Calculated properties

With PBE+D3(BJ), we obtain for NbReS2Se2 (space group R3m, no. 160) (at 3 GPa) a volume of 17.7 Å³/atom. With DFT-PBEsol, we obtain for Sc4YInN6 (space group Pm, no. 6) an electron effective mass of 0.25 m_e. With rSCAN, we obtain for InGaN2 (space group P-4m2) a volume of 13.4 Å³/atom. Calculations on fluorite-type RuO2 with DFT-PBEsol yield a density of 8.127 g/cm³, a mean distance to the nearest neighbour of 2.067 Å, a lattice constant a of 4.773 Å and a shortest distance from Ru to another atom of 2.067 Å. Measurements on RuO2 (tetragonal, P42/mnm) find a density of 7.05 g/cm³ (298 K). Calculations on MgZnSi2N4 (space group Pc, no. 7) (at 20 GPa) with DFT (LDA) yield an electron effective mass of 0.40 m_e. With DFT-PBE, we obtain for TlCl (space group Fm-3m) a shear modulus (Hill average) of 7.03 GPa, a Young's modulus (Hill average) of 18.74 GPa, an elastic constant C11 of 37.91 GPa, an elastic constant C12 of 9.18 GPa and an elastic constant C44 of 4.16 GPa. When TlCl (Pm-3m) is measured, the shear modulus is 9.2 GPa and the Young's modulus is 24 GPa. Calculations on VCuCl2F (space group C2/m, no. 12) with revTPSS yield a largest spin moment on one atom of 2.508 μB. With SevenNet-l3i5 (machine-learned potential), we obtain for Pb3ZrTi2O9 (space group Pmm2, no. 25) (remark: doubtful: it relaxed to a cell whose proportions differ from the given one's by over 8%) a volume of 14.5 Å³/atom. With DFT-PBEsol, we obtain for SmCo2Ge2 (space group I4/mmm, no. 139) (-2.4% biaxial strain in the (001) plane, other dimensions held) a mean distance to the nearest neighbour of 2.431 Å, a shortest distance from Co to its first shell of neighbours of 2.283 Å and a longest distance from Co to its first shell of neighbours of 2.283 Å. Calculations on scheelite-type SrMoO4 (space group I41/a) (+4.5% shear strain between [001] and [110]) with DFT-PBE yield a mean distance to the nearest neighbour of 1.914 Å, a shortest distance from O to its first shell of neighbours of 1.782 Å and a longest distance from O to its first shell of neighbours of 1.787 Å. With PET-OMat-S (machine-learned potential), we obtain for Ga4N3Sb (space group P3m1) a formation energy of -0.27 eV/atom. With DFT-PBE, we obtain for Bi2O2S (space group I4/mmm, no. 139) a volume of 18.6 Å³/atom. With PBE+D3(BJ), we obtain for an isolated sheet of BaPbSn2F8 (-1.5% biaxial strain in its plane) a computed band gap of 4.36 eV. With SevenNet-0 (machine-learned potential), we obtain for Co (space group Fm-3m) a shear modulus (Hill average) of 56.42 GPa, a Young's modulus (Hill average) of 146.7 GPa, an elastic constant C11 of 168.6 GPa, an elastic constant C12 of 99.52 GPa, an elastic constant C44 of 78.39 GPa and a Poisson's ratio (Hill average) of 0.300. Experimentally, it has a Young's modulus of 199.7 GPa (β (fcc), 298 K), a C11 of 225 GPa (298 K), a C12 of 160 GPa (298 K), a C44 of 92 GPa (298 K) and a Poisson's ratio of 0.337 (β (fcc), 298 K). Experimentally, Co (P63/mmc) has a shear modulus of 79 GPa. With DFT-PBEsol, we obtain for HfO2 (space group I41/amd, no. 141) (on the lattice of TiO2) a computed smallest direct gap of 4.550 eV. In experiments on unstrained HfO2 (monoclinic, P21/c), the smallest direct gap is 5.61 eV (powder, 300 K, diffuse reflectance). With DFT-PBEsol, we obtain for In3As2Sb (space group I-4m2, no. 119) a formation energy of -0.15 eV/atom. Calculations on Cd2SeTe (space group R3m) (-3% biaxial strain in the (0001) plane) with DFT-PBEsol yield an energy relative to the unstrained cell of 14.51 meV/atom and a mean in-plane stress, positive in tension of -2.406 GPa. Calculations on InAuP2 (space group P-4m2) with SCAN yield a density of states within about 0.2 eV of the Fermi level of 0.203 states/eV per atom and a mean Fermi velocity of 6.689 10⁵ m/s. With DFT (r2SCAN), we obtain for α-Li3N (+2% biaxial strain in the (0001) plane) a computed smallest direct gap of 1.656 eV. Calculations on WTi3C4 (space group R-3m, no. 166) (-2% biaxial strain in the (0001) plane) with GFN1-xTB (tight binding) yield an energy relative to the unstrained cell of 12.58 meV/atom and a mean in-plane stress, positive in tension of -10.77 GPa. Calculations on ZrGeSiO6 (space group P2, no. 3) with PET-MAD-S 1.6 (machine-learned potential) yield a volume of 18.1 Å³/atom. With PET-OMat-S (machine-learned potential), we obtain for DyLaRu6C4 (space group P6/mmm, no. 191) a volume of 12.9 Å³/atom. With DFT-PBEsol, we obtain for delta-AuSn (space group P63/mmc, no. 194) (+4.5% shear strain between [0001] and [11-20]) (remark: without LO-TO splitting) a highest zone-center phonon of 162 cm-1. Calculations on HfSi2O6 (space group C222, no. 21) with DFT (r2SCAN) yield an electron effective mass of 0.56 m_e.